Calculated properties

compound  space group  experiment  theory  remark  theoretical minimum direct band gap [eV]
AlGaO3  R3c, no. 161  AlGaO3 (alloy, R-3c): band gap = 6.45 eV (film, XPS energy-loss onset)  r2SCAN  -  4.834
Hf2Se7Sr3  I4/mmm, no. 139  -  LDA  doubtful: the gap is so narrow that the bands may be crossed or inverted  0.579
C8H7ClO2Ru  P-1, no. 2  -  B1WC  -  3.986
Ca4MgSTe4  Immm, no. 71  -  evGW0@r2SCAN  -  3.451